Calculated properties

We ran HSE on BaMgSe2 (Pnma) and found that its calculated band gap is 2.99 eV.
We ran HSEsol on In₃₂Sn₇SeS₃₂ (R3, No. 146) and found that its calculated band gap is 0.87 eV.
We ran HSE on W₁₇Mo₃S₃₈ (Imm2, No. 44) and found that its calculated band gap is 0.99 eV.
We ran HSE on GeSi₃₈BC₃₉As (P1, No. 1) and found that its calculated band gap is 2.88 eV.
We ran HSE on CdSe₃I₂ (P3̄, No. 147) and found that its calculated band gap is 2.34 eV.
We ran HSE on chalcopyrite TlCuS₂ and found that its calculated band gap is 0.22 eV.
We ran HSEsol on Sr₇HgSc₁₆Se₃₂ (Cm, No. 8) and found that its calculated band gap is 1.65 eV.
We ran r²SCAN on Sc₂CO (R3̄m, No. 166) and found that its calculated band gap is 0.00 eV.
We ran evGW0 on Sr₂CaO₃ (P3̄m1, No. 164) and found that its calculated band gap is 6.06 eV.
When RbNaLiCuTe₂ (P4mm, No. 99) is calculated with HSE06+D3, the calculated band gap is 1.91 eV.
When LiGa₂Te₄ (R3̄m, No. 166) (no spin) is calculated with r2SCAN+rVV10, the calculated band gap is 0.00 eV.
When LaPt₂B₂C (I4/mmm, No. 139) is calculated with r²SCAN, the calculated band gap is 0.00 eV. Experimentally, it has a band gap of 0 eV (LuNi2B2C type, a metal, no gap).
We ran HSE on Ac3Si6N11 (P4bm) and found that its calculated band gap is 4.57 eV.
We ran HSE on BiGeSbO₆ (P3̄1c, No. 163) and found that its calculated band gap is 3.79 eV.
When Ba3Si2O7 (R-3c) is calculated with HSE, the calculated band gap is 3.66 eV.
We ran DD-r2SCANH with spin-orbit coupling on LiSr₃AlSb₂Se₂ (P2₁/c, No. 14) and found that its calculated band gap is 1.65 eV.
We ran r²SCAN on BaCu2VO5 (P212121) and found that its calculated band gap is 1.08 eV.
When Cs₂PtBr₂Cl₄ (I4/mmm, No. 139) is calculated with HSEsol, the calculated band gap is 2.83 eV.
When Zn₂Ni(BF₄)₂F₆ (R3̄, No. 148) is calculated with DD-RSH-CAM with spin-orbit coupling, the calculated band gap is 6.80 eV.
We ran DD-r2SCANH with spin-orbit coupling on TiGeO₄ (Pmn2₁, No. 31) and found that its calculated band gap is 3.79 eV.
When Bi2Pd3S6 (P-3m1) is calculated with rev-vdW-DF2, the calculated band gap is 0.25 eV.
When Ag₆AuSc₅(SeO₄)₁₂ (C2/m, No. 12) is calculated with r²SCAN, the calculated band gap is 0.67 eV.
We ran HSE on LiLa₂FeO₆ (R3̄, No. 148) and found that its calculated band gap is 2.78 eV.
When Ca₆Zr₇Tc(BO₃)₁₄ (P1, No. 1) is calculated with HSE, the calculated band gap is 1.50 eV.
When Ba₂AlNbO₆ (P3̄m1, No. 164) is calculated with HSE, the calculated band gap is 4.28 eV.
When LaI₂ (P3̄m1, No. 164) is calculated with r2SCAN+D4, the calculated band gap is 0.00 eV. When LaI2 (I4/mmm) is measured, the band gap is 0 eV (metallic, no gap).
We ran r²SCAN on Hf₁₂Ta₂₄CuC₃₀ (C2/m, No. 12) (no spin) and found that its calculated band gap is 0.00 eV.
When InClF₂ (Cmcm, No. 63) is calculated with G0W0 with spin-orbit coupling, the calculated band gap is 5.31 eV.
When GaAl₃O₆ (Pc, No. 7) is calculated with HSE, the calculated band gap is 6.75 eV. As measured, GaAl3O6 (alloy, R-3c) has a band gap of 7.88 eV (film, XPS energy-loss onset).
We ran HSE on KYZrO₄ (P4̄2₁m, No. 113) and found that its calculated band gap is 5.02 eV.
We ran HSE on Ca₄Pb₄FeAl₃V₄O₂₄ (P4̄3m, No. 215) and found that its calculated band gap is 2.17 eV.
When CsCu₂NbS₄ (P222₁, No. 17) is calculated with HSE, the calculated band gap is 2.84 eV.